Computed values

Crystal; Space group; System; lab value; Method; Remark; Result
Al2GaMn2Ge; #99; -; -; r²SCAN+rVV10; -; "density of states within about 0.2 eV of the Fermi level 0.391 states/eV per atom; spin polarisation near the Fermi level -16.84 %; largest spin moment on one atom 2.378 μB"
MgSeO4; Cmcm; on the lattice of MgSO4; -; mBJ; -; hole mass (harmonic mean over directions) 2.012 m_e
delta-niobium(III) nitride; -; -; shear modulus 165 GPa (Voigt average of elastic constants measured by neutron scattering), Young's modulus 360 GPa (cubic, 298 K), C11 608 GPa (295 K, neutron scattering), C12 134 GPa (295 K, neutron scattering), C44 117 GPa (295 K, neutron scattering); DFT (PBE); -; "density of states within about 0.2 eV of the Fermi level 0.501 states/eV per atom; shear modulus (Hill average) 123.2 GPa; Young's modulus (Hill average) 326.3 GPa; elastic constant C11 648.6 GPa; elastic constant C12 139.7 GPa; elastic constant C44 72.27 GPa"
15R-SiC; R3m; -1.5% biaxial strain in the (0001) plane; unstrained SiC (α, P63mc): hole mass 1 m_e (weighted average); BLYP; -; hole mass (harmonic mean over directions) 0.761 m_e
Al2Ga5ScO12; #146; -; -; MACE-MPA-0 (machine-learned potential); -; bulk modulus 201 GPa
alpha-germanium(II) telluride; -; uniaxially strained by -1.2% along [0001]; -; DFT (PBE); -; "energy relative to the unstrained cell 0.910 meV/atom; uniaxial stress, positive in tension -0.810 GPa"
carbon; #227; -; band gap 5.5 eV (diamond, 300 K); r2SCAN meta-GGA; -; calculated band gap 4.33 eV
GaCuLa4O8; #12; -; -; DFT (PBEsol); doubtful; mean electron effective mass 1.26 m_e
dimercury oxide; #224; -; -; DFT (PBE); doubtful; density of states within about 0.2 eV of the Fermi level 0.226 states/eV per atom
PdPtNb2Si2; #31; -; -; r2SCAN meta-GGA; -; density of states within about 0.4 eV of the Fermi level 0.528 states/eV per atom
NbFePb2O6; #123; -; -; PET-OMat-S (machine-learned potential); -; volume 13.3 Å³/atom
ordered Sn0.5Si0.5O2; #4; uniaxially strained by +1.5% along [001]; -; DFT (PBEsol); -; "lattice constant a 5.257 Å; lattice constant b 8.859 Å; lattice constant c 5.373 Å; density 3.211 g/cm³; mean distance to the nearest neighbour 1.677 Å; shortest distance from O to its first shell of neighbours 1.614 Å"